Calculated properties

| formula | space group | case | theory | remark | calculated band gap Eg [eV] | experimental value |
|---|---|---|---|---|---|---|
| In2B2As3Bi | #42 | - | DFT (r2SCAN) | - | 0.00 | - |
| CaTiGeO5 | C2/c | - | hybrid DFT (HSE06) | - | 4.51 | - |
| BaAg2SbSi | I4mm | - | DFT (LDA) | - | 0.00 | - |
| copper indium telluride (CuInTe2) | #122 | biaxially strained by +1% in the (001) plane | r2SCAN0 | - | 1.81 | unstrained CuInTe2 (chalcopyrite, I-42d): band gap 0.96 eV (300 K) |
| GaAl4N2P3 | I-4m2 | - | hybrid DFT (HSE06) | - | 0.60 | - |
| C8H4N2S2 | P21/c | at 3 GPa | M08-SO | - | 5.98 | - |
| BZO (BaZrO3) | #140 | [110], [001] shear strain component = +2.25% | hybrid DFT (HSE06) | - | 4.68 | unstrained BaZrO3 (cubic perovskite, Pm-3m): band gap 5.3 eV |
| Mg3WN4 | #12 | - | HSEsol | - | 2.92 | - |
| NaLi3Nb4O12 | Im-3m | - | DFT (LDA) | - | 1.55 | - |
| ordered Ba0.5Sr0.5TiO3 | #160 | - | DFT (r2SCAN) | - | 2.48 | Ba0.5Sr0.5TiO3 (alloy, Pm-3m): optical gap 3.05 eV (film, spin-coated at 5500 rpm on Si(100), annealed 850 C, reflectance Tauc plot) |
| NaCdI3 | #148 | biaxially strained by +1% in the (0001) plane | RS-DDH | - | 3.76 | - |
| BiTl2FeO6 | #1 | ferromagnetic alignment | SOGGA | - | 0.00 | - |
| C6H8Ga2O4 | #2 | - | TM | - | 2.95 | - |
| gold trichloride (AuCl3) | #14 | biaxially strained by +3% in the (001) plane | r2SCAN+rVV10 | - | 1.40 | - |
| FePd7 | #225 | biaxially strained by +0.75% in the (110) plane | hybrid DFT (HSE06) | - | 0.00 | - |
| tetragonal copper cadmium germanium selenide | - | -1.2% [110] uniaxial strain | DFT-PBEsol | - | 0.00 | unstrained Cu2CdGeSe4 (α, stannite type, I-42m): band gap 1.2 eV |
| wurtzite-derived Mg2PN3 | - | biaxially strained by -2.4% in the (100) plane | DFT-PBEsol | - | 3.79 | unstrained Mg2PN3 (Cmc21): band gap 5.0 eV (powder, diffuse reflectance) |
| wurtzite cadmium(II) sulfide | - | [0001], [11-20] shear strain component = +3% | DFT (r2SCAN) | - | 1.58 | unstrained CdS (wurtzite, P63mc): band gap 2.42 eV (at Γ) |
| Ba3ZnAs2O | #123 | at p = 1 GPa | DFT (LDA) | doubtful: the gap is so narrow that the bands may be crossed or inverted | 0.08 | - |
| niobium ditelluride (NbTe2) | #187 | - | HISS | - | 0.00 | NbTe2 (phase not stated): band gap 0 eV (metallic, no gap) |
| copper germanate (CuGeO3) | #161 | - | DFT (LDA) | - | 0.00 | CuGeO3 (Pmma): optical gap 3.5 eV (roughly, at an unstated temperature, from the absorption edge) |
| FePt6Pd | #139 | - | DFT-PBEsol | - | 0.00 | - |
| HfOBr2 | #160 | at p = 0.5 GPa | r2SCAN+D3(BJ) | - | 2.82 | - |
| Sr6IrO | #162 | +1.6% strain along [0001], no Poisson relaxation | r2SCAN+SOC | - | 0.00 | - |